Simulation summary

Formula & Symmetry & Case & experiment & Method & Remark & V/N [Å^3/atom] \\
\hline
PbSnSTe & P4/mmm, no. 123 & at 3 gigapascals & - & DFT (r2SCAN) & - & 28.5 \\
YRe₂SiC & Cmcm, no. 63 & uniaxial [001] strain of +1.5% & - & DFT (PBEsol) & - & 15.3 \\
TiCuAl4 & Cmme & - & - & EAM (force field) & doubtful: it relaxed to a cell whose proportions differ from the given one's by over 8% & 17.7 \\
Au₂CuInSn₄ & Pmn2₁, no. 31 & at 0.5 gigapascals & - & DFT (r2SCAN) & - & 23.4 \\
GeC & P3m1 & - & - & DFT (PBEsol) & - & 11.9 \\
ordered WGe₀.₅Si₀.₅O₄ & Cmm2, no. 35 & - & - & DFT (PBE) & - & 10.2 \\
Sn3HfF10 & Pmmm & at 12 GPa & - & PET-OMAD-S (machine-learned potential) & - & 12.0 \\
WGeTi & C2/m, no. 12 & - & - & DFT (PBEsol) & - & 15.9 \\
TmFe₆Ge₄Si₂ & Cmcm, no. 63 & - & - & DFT (PBE) & - & 13.5 \\
Ti2WCN2 & P3m1 & - & - & PET-OMAD-S (machine-learned potential) & - & 9.7 \\
HgZnS2 & P63mc & at 3 GPa & - & DFT (PBE) & - & 22.3 \\
platinum disulfide & P3̄m1, no. 164 & (0001) plane strained biaxially by -0.8% & unstrained PtS2 (P-3m1): volume 18.26 Å³/atom (diffraction) & GFN1-xTB (tight binding) & - & 16.1 \\
Ni₃Cu₃Sn₂ & Pmm2, no. 25 & (001) plane strained biaxially by +1% & - & DFT (PBEsol) & - & 13.3 \\
Ta3NbC4 & Pmmm & - & - & DFT (r2SCAN) & - & 11.2 \\
PbSrTa₂O₆ & P4/mmm, no. 123 & (110) plane strained biaxially by +1.5% & - & DFT (r2SCAN) & - & 13.4 \\
Zr₂TiGeO₈ & Cm, no. 8 & (100) plane strained biaxially by +3% & - & rigid-ion Morse (force field) & - & 13.8 \\
Ga₅AlAs₆ & R3, no. 146 & (0001) plane strained biaxially by +1.2% & - & DFT (PBEsol) & - & 23.1 \\
PtNi3Al4 & Pm & - & - & MACE-MPA-0 (machine-learned potential) & - & 12.9 \\
hafnium oxysulfide & P2₁3, no. 198 & - & - & MACE-MPA-0 (machine-learned potential) & - & 15.3 \\
Nb2VCN2 & I4mm & - & - & DFT (PBEsol) & - & 10.1 \\
Na₅H₇Se₄O₁₈ & P1̄, no. 2 & (010) plane strained biaxially by +1.2% & unstrained Na5H7Se4O18 (P-1): volume 11.94 Å³/atom (diffraction) & DFT (r2SCAN) & - & 11.8 \\
PdHg₂Zn & Pmm2, no. 25 & (001) plane strained biaxially by -3% & - & DFT (PBEsol) & - & 17.2 \\
ordered Sc₀.₅In₀.₅N & P3m1, no. 156 & - & - & MS2 & - & 14.9 \\
In₂AlAsSb₂ & Imm2, no. 44 & (001) plane strained biaxially by -1.5% & - & DFT (PBE) & - & 31.4 \\